{"formula": "Mg2B2O5", "sg": "P-1", "xc": "DFT-r2SCAN", "net magnetic moment [μB per atom]": 0.00}
{"formula": "triclinic Lu₂V₂O₇", "sg": "P1̄", "xc": "r2SCAN+U", "net magnetic moment [μB per atom]": 0.18, "measured": "Lu2V2O7 (Fd-3m): net moment = 0.176 μB/atom (at 5 K, by magnetisation measurements, on a polycrystal)"}
{"formula": "cubic SiAs₄Se₈", "sg": "F4̄3m", "xc": "r2SCAN+rVV10", "net magnetic moment [μB per atom]": 0.00}
{"formula": "triclinic CoSb₂O₃Br₂", "sg": "P1̄", "xc": "r2SCAN+U+rVV10", "net magnetic moment [μB per atom]": 0.00}
{"formula": "hexagonal Mn₂Si", "sg": "P6₃/mmc", "xc": "DFT-r2SCAN", "net magnetic moment [μB per atom]": 2.01}
{"formula": "hexagonal Pd₂Sn₃", "sg": "P6₃/mmc", "xc": "DFT-r2SCAN", "net magnetic moment [μB per atom]": 0.00}
{"formula": "trigonal Hg₃AsBr₃", "sg": "P3̄m1", "xc": "r2SCAN+rVV10", "net magnetic moment [μB per atom]": 0.00}
{"formula": "Ba2SrTeO6", "sg": "C2/m", "xc": "DFT-r2SCAN", "net magnetic moment [μB per atom]": 0.00}